First-principles data

[PET-OMat-S (machine-learned potential)] orthorhombic Nb2ZrMoO8 (Pmm2): mean atomic volume = 11 Å³ per atom
[PBEsol] In3GaSe4, two-dimensional structure, biaxial in-plane strain ε = +1% (remark: doubtful): CBM depth below vacuum = 4.4 eV
[PBE] zinc-blende SnGe, uniaxial strain ε = +1% along [111]: mean atomic volume = 30 Å³ per atom
[PBE+D3(BJ)] cubic MgO (Fm-3m): calculated density = 3.610 g/cm^3, mean nearest-neighbor separation = 2.101 Å, unit-cell parameter a = 4.201 Å, average distance from the Mg site to its 2 nearest neighbors = 2.101 Å; vs observed: density = 3.58 g/cm³ (Irtran 5), a = 4.2 Å (periclase, fully sintered)
[PBEsol] tetragonal CdAlGaS4 (I-4), -3% biaxial strain in (110), no Poisson relaxation: theoretical lowest direct band-gap energy E_dir = 2.361 eV
[PET-MAD-S 1.6 (machine-learned potential)] rhombohedral GaAlO3 (R3c), +0.5% (0001) biaxial strain: mean atomic volume = 9 Å³ per atom
[HSE06@PBE] hexagonal InGaSSe (P-6m2), uniaxial strain ε = -3% along [0001]: theoretical Eg = 1.1 eV
[PBE] monoclinic Ta2MoVC4 (C2/m), +1% (001) biaxial strain: density of states within about 0.2 eV of the Fermi energy = 0.392 states/eV per atom, E(ε) − E(0) = 4.339 meV/atom, average in-plane stress (tensile positive) = 6.427 GPa
[GLLB-SC] trigonal Zn2SSe (P3m1), pressure: 2 GPa: theoretical Eg = 2.9 eV
[PBE] tetragonal Cd2TeSe (P4mm) (remark: doubtful: it includes the strain energy of another functional's geometry): E_f = -0.4 eV atom⁻¹
[PBE+D3(BJ)] HAsTe3 (R-3): calculated density = 6.704 g/cm^3, mean nearest-neighbor separation = 2.385 Å, unit-cell parameter a = 7.145 Å, c-axis lattice parameter = 15.42 Å, average distance from the Te site to the atoms in its nearest-neighbour shell = 2.260 Å
[r2SCAN] monoclinic In4AlSbAs4 (Cm): directionally averaged hole effective mass (harmonic mean) = 0.074 m₀
[MACE-MPA-0+D3(BJ) (machine-learned potential)] MgCd2ZnTe4 (Cm) (remark: without LO-TO splitting): highest optical phonon frequency at Γ = 247 cm⁻¹
[r2SCAN] orthorhombic YCuNi4 (Cmmm) (remark: doubtful: it includes the strain energy of another functional's geometry): E_f = -0.3 eV atom⁻¹
[PBEsol] orthorhombic Ba2TiPbO6 (Amm2): CBM effective mass = 0.57 m₀
[SevenNet-l3i5+D3(BJ) (machine-learned potential)] CdZnBr4, sheet: in-plane ⟨Y2D⟩ = 26.55 N/m
[PET-OMAD-S (machine-learned potential)] alpha-Ga2O3, uniaxial strain ε = -2.4% along [11-20]: mean atomic volume = 10 Å³ per atom; vs observed: unstrained Ga2O3 (C2/m): volume = 10.44 Å³/atom (273 K, diffraction)
[r2SCAN] orthorhombic Be2ZnF6 (C222): mean atomic volume = 15 Å³ per atom
[PBEsol] orthorhombic WMo3C4 (Imm2), sheared by +3% between the [001] and [010] axes: density of states within about 0.2 eV of the Fermi energy = 0.197 states/eV per atom, E(ε) − E(0) = 8.170 meV/atom, τ = 8.540 GPa
[r2SCAN+rVV10] rhombohedral Na2TaNbO6 (R-3): theoretical lowest direct band-gap energy E_dir = 2.664 eV
[PBEsol] hexagonal Mn3Sn (P63/mmc): density of states within about 0.2 eV of the Fermi energy = 0.961 states/eV per atom, spin polarization near the Fermi level = 12.61 %, maximum spin magnetic moment on a single atom = 1.648 μ_B; vs observed: ordered moment = 2.54 μB (single crystal, for Mn, single-crystal neutron diffraction at 300 K)
[r2SCAN] monoclinic Ta3NbN4 (C2), sheared by +1.12% between the [010] and [100] axes (remark: doubtful): CBM effective mass = 0.52 m₀
[MACE-MPA-0 (machine-learned potential)] tetragonal ScTaO4 (I41/a), sheared by +3.38% between the [110] and [001] axes: E(ε) − E(0) = -2.049 meV/atom, τ = -1.629 GPa
[GW (G0W0 from PBE)] trigonal Sc3InAl2N6 (P3m1), pressure: 8 GPa: theoretical lowest direct band-gap energy E_dir = 2.340 eV